First-principles data

Compound & Symmetry & System & Theory & Remark & Computed smallest direct gap [eV] & measured \\
\hline
ZnSnP2 (zinc tin diphosphide) & P-4m2, No. 115 & (001) plane strained biaxially by -0.8% & HSE & - & 1.455 & unstrained ZnSnP2 (chalcopyrite, I-42d): band gap = 1.45 eV \\
ordered HfPtSTe2.5Se0.5 & Cm, No. 8 & - & HSE & doubtful: it relaxed to a cell whose proportions differ from the given one's by over 8% & 0.233 & - \\
ordered Ba0.5Sr0.5F2 & P4/mmm, No. 123 & - & HSE & - & 8.884 & - \\
BeCdZn2S4 & R3m & +1.5% biaxial strain in the (0001) plane & HSE & - & 2.928 & - \\
Ba2ZnSeO6 & Fm-3m, No. 225 & - & MN15 & - & 4.074 & - \\
In3GaAlP5 & Cm & at 4 GPa & HSE & - & 2.302 & - \\
1T-hafnium(IV) selenide & P-3m1, No. 164 & uniaxial strain ε = -1.5% along [11-20] & HSE06+D3(BJ) & - & 2.072 & unstrained HfSe2 (1T, P-3m1): smallest direct gap = 2.02 eV (reflectivity) \\
Na2MgH4 & I4/mmm & - & SCAN0 & doubtful: the cell isn't fully relaxed & 6.157 & - \\
ordered Mg0.5Cd0.25Zn0.25O & Pmmm, No. 47 & - & WC & - & 0.961 & - \\
Ga4Al3P3Sb4 & R3m, No. 160 & - & HSEsol & - & 0.191 & - \\
BaAl2O4 (barium monoaluminate) & P6322, No. 182 & +5.4% shear, axes [1-100] and [0001] & HSE & - & 5.887 & BaAl2O4 (P63): optical gap = 6.5 eV (roughly, at 10 K, by ultraviolet excitation spectroscopy, on a powder) \\
LiCuGa2Se4 & I-4, No. 82 & uniaxial strain ε = +1.5% along [110] & LDA & - & 0.817 & - \\
AgCuAl2Te4 & I-4, No. 82 & (100) plane strained biaxially by +1% & HSE & - & 2.024 & - \\
NaGaIn2Cl6 & R-3 & - & HSE & - & 4.109 & - \\
Cd2HgZn3Te6 & P3m1 & - & revPBE0 & - & 1.948 & - \\
ZrTiSnSe6 & P3m1, No. 156 & - & HSE06+D3(BJ) & - & 0.843 & - \\
CuAu-ordered Ga0.5Al0.5N & - & pressure: 6 GPa & GGA-PBEsol & - & 3.012 & - \\
ordered Cs0.5Rb0.5AlS2 & C2, No. 5 & uniaxial strain ε = -3% along [010] & r²SCAN & - & 4.018 & - \\
AgNCO & Cmcm, No. 63 & (100) plane strained biaxially by +1% & Hartree-Fock & - & 11.21 & - \\
α-cristobalite silicon dioxide & - & - & evGW0@PBEsol & - & 9.020 & SiO2 (P42/mnm): optical gap = 8.75 eV (single crystal, 290 K, optical absorption threshold) \\
MgCd2Zn3Te6 & P3m1 & - & rVV10 & - & 0.512 & - \\
CsAuSe3 & C2/c, No. 15 & +2.4% shear, axes [001] and [010] & DD-r2SCANH & - & 1.997 & - \\
KN3 & R-3m & - & evGW@r2SCAN & doubtful: differences from other cells or methods may come from unequal k-meshes, smearings or other settings & 8.078 & - \\
ordered In0.5Al0.5N & R3m, No. 160 & (10-10) plane strained biaxially by -0.8% & HSE & - & 1.980 & In0.5Al0.5N (alloy, wurtzite, P63mc): optical gap = 2.56 eV (film, sputtered on sapphire, degenerate n-type 10^20-10^21 cm-3, Burstein-Moss shifted) \\